{"formula": "CuBe2GaTe4", "sg": "#121", "xc": "HSE06+D3", "calculated band gap [eV]": 1.53}
{"formula": "Mg2Ga2Se4S", "sg": "#164", "xc": "an optimally tuned hybrid with spin-orbit coupling", "calculated band gap [eV]": 2.06}
{"formula": "BaLaNb2O6", "sg": "#123", "xc": "DFT (PBEsol)", "calculated band gap [eV]": 0.00}
{"formula": "Ba3CdTa2O9", "sg": "#164", "xc": "hybrid DFT (HSE06)", "calculated band gap [eV]": 5.11}
{"formula": "Ag2HgSiSeS3", "sg": "#7", "xc": "r²SCANh", "calculated band gap [eV]": 1.88}
{"formula": "Y2TiO5", "sg": "#62", "xc": "DD-r²SCANH with spin-orbit coupling", "calculated band gap [eV]": 4.47}
{"formula": "NaAgPdSe2", "sg": "#12", "xc": "hybrid DFT (HSE06)", "calculated band gap [eV]": 1.39}
{"formula": "Y3O4Cl", "sg": "Cmcm", "xc": "hybrid DFT (HSE06)", "calculated band gap [eV]": 5.70}
{"formula": "ordered Mg0.6Hg0.4Se", "sg": "#5", "xc": "hybrid DFT (HSE06)", "calculated band gap [eV]": 1.99}
{"formula": "PbGa2O4", "sg": "#40", "xc": "r²SCAN+rVV10", "calculated band gap [eV]": 3.88}
{"formula": "Th3N4", "sg": "#166", "observed": "band gap 1.7 eV", "xc": "HSE06 with spin-orbit coupling", "calculated band gap [eV]": 2.25}
{"formula": "KMgAs", "sg": "P4/nmm", "xc": "hybrid DFT (HSE06)", "calculated band gap [eV]": 1.94}
{"formula": "BiScO4", "sg": "#13", "xc": "hybrid DFT (HSE06)", "calculated band gap [eV]": 2.56}
{"formula": "Si3P4", "sg": "#121", "xc": "DD-r²SCANH", "calculated band gap [eV]": 1.10}
{"formula": "M'-LuTaO4", "sg": "P2/c", "case": "no spin", "xc": "r²SCANh", "calculated band gap [eV]": 5.57}
{"formula": "YInTe2", "sg": "R-3m", "xc": "hybrid DFT (HSE06)", "calculated band gap [eV]": 0.49}